DFT results

2H-MoSe2 [#194] by HSE06, on the structure from r²SCAN+rVV10, of the electrons alone, at long wavelengths → birefringence Δn calculated with HSE06 1.414, refractive index n (HSE06) 3.544; vs measured: size of the birefringence 1.44 (layered, uniaxial, at 1550 nm, optically negative, spectroscopic ellipsometry), refractive index 3.26 (2H, at 400 nm, Kramers-Kronig reflectivity)
ordered Ga0.2Al0.8As [#160] by HSE06 hybrid DFT → theoretical direct band gap 2.07 eV